ZrTi3NbN5 [I4mm], -1.5% biaxial strain in the (001) plane by PET-OMat-S (machine-learned potential) → average volume per atom 10 Å³/atom
B2 TiRh by r2SCAN → average volume per atom 15 Å³/atom; vs measured: TiRh (P4/mmm): volume = 14.95 Å³/atom (diffraction)
TiHf2NbSi8 [Pmm2] by PBE → average volume per atom 16 Å³/atom
tetragonal CuNa$_{2}$SbI$_{6}$ [P4/m] by PBE → average volume per atom 38 Å³/atom
tetragonal PbHfO$_{3}$ [P4mm] by PBE+U → average volume per atom 15 Å³/atom; vs measured: PbHfO3 (Pbam): volume = 13.97 Å³/atom (diffraction)
In3GaAl2N6 [Cm], -1.2% biaxial strain in the (001) plane by MACE-MPA-0 (machine-learned potential) → average volume per atom 13 Å³/atom
CSi7 [R3] by PBEsol → average volume per atom 16 Å³/atom
tetragonal Sn$_{2}$ZrTiO$_{6}$ [P4/mmm] by PBEsol → average volume per atom 13 Å³/atom
orthorhombic Cd$_{4}$Zn$_{3}$S$_{7}$ [Imm2] by PBE → average volume per atom 23 Å³/atom
triclinic BaFe$_{2}$P$_{2}$O$_{8}$ [P$\bar{1}$], uniaxially strained by +0.8% along [010] by r2SCAN (remark: doubtful: the cell's symmetry or starting geometry may have kept it from a lower structure) → average volume per atom 12 Å³/atom
Ga3PAsSb [P3m1] by LDA → average volume per atom 23 Å³/atom
orthorhombic WO$_{2}$Br$_{2}$ [Pmma], uniaxially strained by -0.5% along [100] by rev-vdW-DF2 → average volume per atom 25 Å³/atom
tetragonal PbSiGe$_{2}$ [P$\bar{4}$m2] by PET-OMat-S (machine-learned potential) → average volume per atom 27 Å³/atom
trigonal GeSi$_{3}$C$_{3}$Sn [P3m1] by rev-vdW-DF2 → average volume per atom 14 Å³/atom
trigonal Hg$_{2}$SSe [P3m1] by Stillinger-Weber (force field) → average volume per atom 27 Å³/atom
trigonal GaAlNAs [P3m1] by PBEsol → average volume per atom 16 Å³/atom